DFT results

Crystal  Symmetry  System  Theory  Remark  Result  experiment
CuCd2GaSe4  I-4  -2.4% biaxial strain in the (110) plane  SevenNet-l3i5 (machine-learned potential)  -  total energy per atom referenced to zero strain 7.458 meV/atom; half-trace of the in-plane stress tensor (compression negative) -1.910 GPa  -
CCo2RuSc  P4/mmm  +1% isotropic strain within the (001) plane  r2SCAN  -  volume 12.0 Å³/atom  -
Cu2Na2O4Zr  C2/m  -  SevenNet-0 (machine-learned potential)  -  shear modulus (VRH average) 24.15 GPa; E_Hill 65.60 GPa; Poisson's ratio (Hill) 0.358; longitudinal sound velocity vl (polycrystalline) 4.934 km/s; transverse elastic wave velocity in the polycrystal 2.318 km/s; Debye temperature derived from elastic moduli 326.4 K  -
CS2Y4  Cmmm  -  r2SCAN  -  EPC constant λ 0.287; electron mean free path (EMFP) at room temperature 7.281 nm  -
Al2CoLaLi  P4/mmm  -  r2SCAN  -  volume 19.3 Å³/atom  -
AlCuPt2  I4/mmm  -  PET-OMAD-S (machine-learned potential)  without LO-TO splitting  maximum zone-center phonon frequency (no LO-TO splitting) 286 cm-1  -
O4PtSr3  I4/mmm  -  r2SCAN  -  minimum optical phonon frequency ω_min at the Γ point (imaginary modes negative) 11.50 cm-1  -
L12 InNi3  -  +2% strain along the [110] axis, no transverse cell relaxation  r2SCAN  without LO-TO splitting  maximum zone-center phonon frequency (no LO-TO splitting) 250 cm-1  -
body-centered tetragonal OZn  -  +2.4% strain along the [001] axis, no transverse cell relaxation  B1WC  -  calculated E_gap 2.19 eV  unstrained OZn (phase not stated): band gap = 3.2 eV (near room temperature)
AlCs2ScTe4  C2  +1% isotropic strain within the (001) plane  MACE-MPA-0 (machine-learned potential)  -  volume 45.1 Å³/atom  -
RbLiGeF6  P312  on the lattice of CsLiGeF6  r²SCAN+D3(BJ)-ATM  -  minimum optical phonon frequency ω_min at the Γ point (imaginary modes negative) 52.35 cm-1; relative permittivity εr (electronic contribution, averaged over directions) 1.813; static refractive index n(0) averaged over directions 1.347; birefringence n∥ − n⊥ relative to the optic axis -0.003  -
BrCl5Cs2Ge  I4mm  -0.8% axial strain in the [110] direction  HSE06  -  calculated smallest direct gap 3.229 eV  -
Al2PdPt  Fm-3m  -  PBEsol  -  volume 14.2 Å³/atom  -
Al2AsIn4N5  P3m1  -  r²SCAN+SOC  -  ΔHf -0.35 eV atom⁻¹  -
Fe2HfPd9  P-3m1  -  optB88-vdW  not the ground state; doubtful: it includes the strain energy of another functional's geometry  ΔHf -0.33 eV atom⁻¹  -
B2LaN2Sb2Y  P4mm  -  revTPSS  -  DOS within ~0.2 eV of EF 0.303 states/eV per atom  -
Be3Cd2S3Se2  Imm2  -  PET-OMAD-S (machine-learned potential)  -  minimum optical phonon frequency ω_min at the Γ point (imaginary modes negative) 44.05 cm-1  -
AuGa4InY  P4/mmm  -  PBEsol  -  ΔHf -0.37 eV atom⁻¹  -
AgAlCCl4O  P-1  -  HSE06+D3(BJ)  -  calculated E_gap 5.75 eV  -
In3Al3NP5  P3m1  at 4.5 GPa  N12  -  calculated E_gap 0.00 eV  -
Co4Zn  I4/m  -  r2SCAN  -  ΔHf 0.02 eV atom⁻¹  -
Ti5S2Se6Te2  P3m1  -  rVV10  -  volume 23.1 Å³/atom  -
CdPb3Te4  Pmmm  -  PBEsol  -  volume 31.8 Å³/atom  -
AsCsH2  C2  -  PBEsol  -  minimum optical phonon frequency ω_min at the Γ point (imaginary modes negative) 52.03 cm-1; relative permittivity εr (electronic contribution, averaged over directions) 4.574; static refractive index n(0) averaged over directions 2.139  -
MgZn7S2O6  P3m1  -  SevenNet-l3i5 (machine-learned potential)  -  Debye temperature derived from elastic moduli 368.0 K  -
β-NaS  P63/mmc  -  PBEsol  -  ΔHf -0.85 eV atom⁻¹  formation enthalpy = -398 kJ/mol for Na2S2 (powder, 298.15 K, experimental value quoted from the National Bureau of Standards tables)
CsF6HgY  P312  +1% axial strain in the [0001] direction  PBEsol  -  total energy per atom referenced to zero strain 0.095 meV/atom; uniaxial normal stress (compression negative) 0.137 GPa  -
HfInTiZn  P4mm  -1.2% isotropic strain within the (001) plane  r2SCAN  -  volume 18.1 Å³/atom  -
Al2GaV3Zn6  C2/m  -  r2SCAN  -  volume 13.7 Å³/atom  -
CrTa4  R-3m  -  r²SCAN+rVV10  -  volume 16.6 Å³/atom  -
AlGa4P4Sb  Imm2  under biaxial strain of -3% in the (001) plane, other dimensions fixed  LDA  -  total energy per atom referenced to zero strain 23.55 meV/atom; half-trace of the in-plane stress tensor (compression negative) -6.344 GPa  -
Cs2GaF5  P4/mmm  -  r2SCAN  -  volume 21.5 Å³/atom  -